1. Rb2BiSbO4 (space group #5): r2SCAN+D3(BJ) average volume per atom 20.4 Å^3/atom
2. AgCuAl2O4 (space group #187), -0.5% biaxial strain in the (0001) plane: rMS-RPBEl average volume per atom 10.7 Å^3/atom
3. Rb2HfFBr5 (space group #107): MS1 average volume per atom 35.0 Å^3/atom
4. RuRhPtAl3 (space group #38), +1.5% biaxial strain in the (001) plane: r2SCAN average volume per atom 13.7 Å^3/atom
5. Ta4Ni3 (space group #191): HSEsol average volume per atom 14.2 Å^3/atom
6. NiCu4 (space group #87), +2.4% biaxial strain in the (001) plane: r2SCAN average volume per atom 11.3 Å^3/atom
7. TaV3Pt4Al4 (space group #215): r2SCAN average volume per atom 17.1 Å^3/atom
8. TiPt3S6Se2 (space group P3m1): rVV10 average volume per atom 20.2 Å^3/atom
9. BaIn2O4 (space group #227): r2SCAN average volume per atom 16.1 Å^3/atom; vs expt.: BaIn2O4 (P21/c): volume = 14.68 Å³/atom (diffraction)
10. TiRhCuPb (space group F-43m): r2SCAN average volume per atom 16.1 Å^3/atom
11. NaLiAg2HfS4 (space group #111), -2% biaxial strain in the (001) plane: PBEsol average volume per atom 23.4 Å^3/atom
12. Ge3Si (space group R3m): PBEsol average volume per atom 22.0 Å^3/atom
13. Hf2VS3Te3 (space group P3m1): rVV10 average volume per atom 25.4 Å^3/atom
14. LaCuHfS4 (space group #74): PET-OMAD-S (machine-learned potential) average volume per atom 22.0 Å^3/atom
15. NbPt3 (space group Fmmm): HISS average volume per atom 15.3 Å^3/atom; vs expt.: NbPt3 (P21/m): volume = 15.35 Å³/atom (diffraction)
16. Ag3Cd2BiO6 (space group #12): mBEEF average volume per atom 16.1 Å^3/atom
17. coesite (SiO2) (space group C2/c), +1% biaxial strain in the (010) plane: Vashishta (force field) average volume per atom 12.0 Å^3/atom; vs expt.: unstrained SiO2 (C2/c): volume = 11.38 Å³/atom (diffraction)
18. rock-salt BN: LDA average volume per atom 5.2 Å^3/atom; vs expt.: BN (F-43m): volume = 5.91 Å³/atom (diffraction)
19. CsKS (space group #131): r2SCAN average volume per atom 40.4 Å^3/atom
20. V5Pt (space group Cmmm): SevenNet-0 (machine-learned potential) average volume per atom 13.8 Å^3/atom
21. Sc4RuCo (space group #97): SOGGA average volume per atom 18.5 Å^3/atom
22. NbO (space group #221): r2SCAN average volume per atom 12.5 Å^3/atom; vs expt.: volume = 12.44 Å³/atom (diffraction)
23. Hf4ZrS9Te (space group #156): LDA average volume per atom 21.4 Å^3/atom
24. NbWRu6Si4 (space group I4/mmm): optB86b-vdW average volume per atom 13.4 Å^3/atom
25. Ti3O (space group #167): r2SCAN average volume per atom 13.6 Å^3/atom; vs expt.: Ti3O (P-31c): volume = 13.72 Å³/atom (diffraction)
26. Zr4Ta4SiGe3 (space group #107): PBEsol average volume per atom 18.1 Å^3/atom
27. Cs2Nb2TeSSe4 (space group P1): r2SCAN average volume per atom 35.0 Å^3/atom
28. AlSb2O4Br (space group P4/mmm): MACE-MPA-0 (machine-learned potential) average volume per atom 15.0 Å^3/atom
29. Ca2Cd3ZnO6 (space group C2): HSE06 average volume per atom 19.4 Å^3/atom
30. MgCd3Zn2O6 (space group P3m1): PET-MAD-S 1.6 (machine-learned potential) average volume per atom 13.9 Å^3/atom
31. GeC (space group #160): PBEsol average volume per atom 11.9 Å^3/atom
32. InGa2AlAs4 (space group #38): PBEsol average volume per atom 24.1 Å^3/atom